AgInI4 (I-4), at 3 GPa / HISS+SOC (remark: without LO-TO splitting) / highest optical phonon frequency at Γ: 194 cm⁻¹
V4Mo (R-3m), at 16 GPa / GW (G0W0@PBEsol) / computed band gap Eg: 0.00 eV
Ga2Se3 (I41md) / DFT-HSE06 / computed lowest direct band-gap energy E_dir: 2.778 eV; vs observed: Ga2Se3 (α, sphalerite, F-43m): smallest direct gap = 2.1 eV
Re2SSeTe2 (P3m1) / r2SCAN+SOC / DOS near EF (about ±0.2 eV): 0.606 states/eV per atom / largest single-site spin moment (m_max): 0.830 Bohr magnetons / maximum absolute site-resolved orbital moment m_orb: 0.121 Bohr magnetons
Cd4SO3 (P6_3mc) / PET-MAD-S 1.6 (machine-learned potential) / average volume per atom: 18.1 Å³/atom
CoRhP (P4/nmm) / PET-OMat-S (machine-learned potential) / formation energy: -0.65 eV atom⁻¹
BTe (P-3m1) / r2SCAN+D3(BJ) / lowest optical phonon frequency at Γ (imaginary shown as negative): 95.29 cm⁻¹
Ga3Sr3Ge2SbO14 (P321), +3% (0001) biaxial strain, out-of-plane dimension fixed / DFT-r2SCAN (remark: without LO-TO splitting) / highest optical phonon frequency at Γ: 801 cm⁻¹
ZrMgBaSe4 (P4/nbm), +0.8% isotropic strain within the (001) plane / DFT-r2SCAN (remark: without LO-TO splitting) / highest optical phonon frequency at Γ: 338 cm⁻¹
Ba4N2HI (R-3m) / TASK / average electron effective mass: 0.73 mₑ
HgRbLiTe (F-43m) / HSE06+BSE / optical transition energy (median): 2.656 eV
Ag5CdSr (I-4m2) / DFT-HSE06 (remark: without LO-TO splitting) / highest optical phonon frequency at Γ: 172 cm⁻¹
NiPt2Nb (I-4m2) / DFT-HSE06 / lowest optical phonon frequency at Γ (imaginary shown as negative): 131.6 cm⁻¹
zircon-type ScVO4 (I41/amd), at 8 GPa / DFT-PBEsol / lowest optical phonon frequency at Γ (imaginary shown as negative): 41.22 cm⁻¹
TaBe (Cmcm) / DFT-HSE06 / DOS near EF (about ±0.2 eV): 0.469 states/eV per atom / mean magnitude of the group velocity on the Fermi surface: 5.563 10⁵ m/s
AuCuLaGe2 (I-4m2) / DFT-PBEsol / electrical resistivity at 300 K: 23.1 μΩ cm
Zn2HgSe3 (C2) / DFT-PBEsol (remark: doubtful) / static dielectric constant: 19.8
SnSi7 (P-4m2), -1% biaxial strain in the (001) plane / DFT-r2SCAN / total energy per atom referenced to zero strain: 2.256 meV per atom / average in-plane normal stress (+ tensile, − compressive): -1.686 GPa
InPd3 (P6_3/mmc) / DFT-PBEsol / average volume per atom: 15.7 Å³/atom
GaLi2 (Cmcm), under uniaxial strain of +1% in the [010] direction / DFT (LDA) / computed band gap Eg: 0.00 eV
InBiSb2S6 (Cm), P = 8 GPa / r2SCAN+D4 / computed band gap Eg: 0.74 eV
BaSr2Cu (P4mm) / DFT-r2SCAN / electrical resistivity at 300 K: 41.0 μΩ cm
NbPtMo2S8 (P-6m2) / r2SCAN+D3(BJ) / formation energy: -0.79 eV atom⁻¹
palladium diselenide (P2_1/c), +2% (001) biaxial strain, out-of-plane dimension fixed / DFT (LDA) (remark: without LO-TO splitting) / highest optical phonon frequency at Γ: 239 cm⁻¹; vs observed: unstrained PdSe2 (orthorhombic puckered pentagonal layered, Pbca): highest zone-centre phonon = 271.5 cm⁻¹ (300 K, Raman)